DFT results

YSc2N3 in P-3m1 by MACE-MPA-0 (machine-learned potential) → c44 145.6 GPa, νH 0.191, longitudinal acoustic velocity (polycrystalline average) 8.878 km s⁻¹, isotropic aggregate VS 5.488 km s⁻¹, elastic Debye temperature θD 773.8 K
bismuth vanadium telluride BiVTe4 in No. 10, ε_biax = -1.2% in the (001) plane by DFT (PBEsol) → distance from Te to its farthest first-shell neighbor 2.693 Å, out-of-plane strain normal to (001) 0.733 %
Nb-Ta-Co compound Nb3TaCo12 in No. 166 by DFT-LDA → volume per atom 11.2 Å^3/atom
tantalum niobium phosphide TaNbP2 in No. 25, Pmm2 configuration, 25% heteroatomic pairs by DFT (r2SCAN) → length of lattice vector a 3.327 Å, cell length b 3.332 Å, unit-cell parameter c 22.87 Å, crystal density 8.800 g/cm3, average nearest-neighbor distance 2.532 Å
molybdenum tantalum selenide MoTaSe4, sheet by DFT (PBEsol) → work function 4.92 eV
hafnium zirconium oxide HfZrO4 in No. 115, ε_biax = +2.4% in the (001) plane by DFT (PBEsol) (remark: without LO-TO splitting) → highest-frequency Γ mode without LO–TO splitting 638 cm-1
InGaPAs in No. 160, ε_biax = +0.75% in the (0001) plane by MACE-MPA-0 (machine-learned potential) → lowest zone-center optical phonon frequency (negative if imaginary) 58.96 cm-1
thortveitite-type In2Si2O7, ε_biax = +0.75% in the (100) plane by PET-OMAD-S (machine-learned potential) → volume per atom 12.1 Å^3/atom; vs lab value: unstrained In2Si2O7 (C2/m): volume = 11.89 Å³/atom (300 K, diffraction)
w-BN, (0001)-plane biaxial strain: +3%, cell clamped out of plane by AM05 → theoretical Eg^dir 7.735 eV; vs lab value: BN (hexagonal (h-BN), P63/mmc): smallest direct gap = 6.45 eV (film, doped, 300 K, photocurrent excitation spectroscopy)
Mg2AsBr in No. 166, ε_biax = +1% in the (10-10) plane by DFT-LDA → volume per atom 22.5 Å^3/atom
magnesium cadmium zinc oxide Mg2CdZn3O6 in No. 156 by DFT (PBEsol) → ΔEf -1.79 eV/atom
W3VS7Se in No. 156 by PBE+D3(BJ) → ΔEf -0.91 eV/atom
lithium aluminum niobium oxide LiAlNb2O6 in No. 25, 4 GPa by DFT (PBEsol) → density of states N(E) averaged over approximately EF ± 0.2 eV 0.410 states/eV per atom
cubic KNbO3, ε_biax = +1% in the (001) plane by PET-MAD-S 1.6+D3(BJ) (machine-learned potential) → volume per atom 12.9 Å^3/atom; vs lab value: unstrained KNbO3 (P4mm): volume = 12.98 Å³/atom (diffraction)
hafnium titanium sulfide HfTiS4 in No. 141 by DFT (PBEsol) → ΔEf -1.22 eV/atom
PbSi5C3Ge3 in P3m1 by DFT (PBEsol) → crystal density 5.376 g/cm3, average nearest-neighbor distance 2.214 Å, length of lattice vector a 3.071 Å, unit-cell parameter c 22.75 Å, mean distance d_avg of the 10 nearest atoms from the Pb site 3.162 Å
europium lead sulfide EuPbS2 in No. 166 by DFT (PBE) → max. atomic spin moment ms 6.768 μB
Sn4S5Se3 in R3m, -2.25% uniaxial strain along [1-100] by DFT (r2SCAN) → hole effective mass (harmonic mean over directions) 0.641 m_0, strain energy 3.059 meV/atom, uniaxial tensile stress (negative in compression) -1.700 GPa
WMoS3Se in No. 156 by DFT (PBE) → theoretical Eg^dir 1.625 eV
Ni2Ag3Al3 in P4mm by DFT (PBEsol) → density of states N(E) averaged over approximately EF ± 0.2 eV 0.369 states/eV per atom
Rh-Co compound RhCo in No. 166, -0.8% uniaxial strain parallel to [0001] by DFT (PBEsol) → length of lattice vector a 2.607 Å, unit-cell parameter c 12.38 Å, crystal density 11.06 g/cm3, average nearest-neighbor distance 2.554 Å, shortest Co nearest-neighbour distance 2.554 Å, distance from Co to its farthest first-shell neighbor 2.607 Å
Pb3ZrSn2O9 in Pmm2, +0.5% biaxial strain in the (001) plane by DFT (PBEsol) → average electron effective mass 0.39 m_0
lithium magnesium chloride Li6MgCl8 in No. 225 by DFT-LDA → volume per atom 16.5 Å^3/atom
NaBe2BO3F2 in No. 155 by GW (G₀W₀@PBE) → theoretical Eg^dir 8.786 eV